Compound & Symmetry & System & Theory & Remark & Result & lab value \\
\hline
Ti2Se3S & - & sheet, +4.5% biaxial strain in its plane & r²SCAN & - & conduction band minimum below the vacuum level 5.73 eV & - \\
Ge1 N8 Si4 Ti1 & F$\bar{4}$3m & - & GLLB-SC & doubtful & directionally averaged hole effective mass (harmonic mean) 1.048 m_e & - \\
Cl5 Re2 Se4 & P1 & - & rev-vdW-DF2 & - & V/N 26.9 Å³ per atom & - \\
SnBr$_2$ (tin dibromide) & - & 2D sheet & LDA & - & conduction band minimum below the vacuum level 4.37 eV & - \\
K4CdP2 & R-3m & +0.8% uniaxial strain along [11-20] & r²SCAN & - & unit-cell edge length a 5.684 Å; lattice parameter c 27.07 Å; mass density 2.165 g/cm³; ⟨d$_{NN}$⟩ 2.911 Å; distance from potassium to the closest atom in its first coordination shell 3.232 Å; maximum distance from K to its first-shell neighbors 3.979 Å & unstrained K4CdP2 (R-3m): a = 5.681 Å (single crystal, single-crystal X-ray diffraction) \\
F6 Nb1 Zr1 & Fm$\bar{3}$m & ε$_{biax}$ = +1% in the (111) plane & TPSS & - & average DOS within approximately ±0.2 eV of the Fermi level 1.089 states/eV per atom & - \\
Al1 B1 N2 & Amm2 & - & rev-vdW-DF2 & doubtful & directionally averaged hole effective mass (harmonic mean) 1.070 m_e & - \\
C2 Ta1 V1 & P$\bar{6}$m2 & - & optB88-vdW & - & average DOS within approximately ±0.2 eV of the Fermi level 0.473 states/eV per atom & - \\
Ta$_2$O$_5$ (ditantalum pentoxide) & Cmmm & - & PET-MAD-S 1.6 (machine-learned potential) & without LO-TO splitting & top zone-centre optical mode 821 cm⁻¹ & - \\
Cd1 O2 Pb1 & P4mm & under an applied pressure of 1.5 GPa & GLLB-SC & - & theoretical lowest direct band-gap energy E$_{dir}$ 3.405 eV & - \\
C1 Si6 Sn1 & P$\bar{4}$2m & +2.25% strain applied along the [001] axis & PBE & - & V/N 19.2 Å³ per atom & - \\
Fe1 Pd4 Pt3 & I4/mmm & - & PET-OMat-S (machine-learned potential) & - & V/N 15.1 Å³ per atom & - \\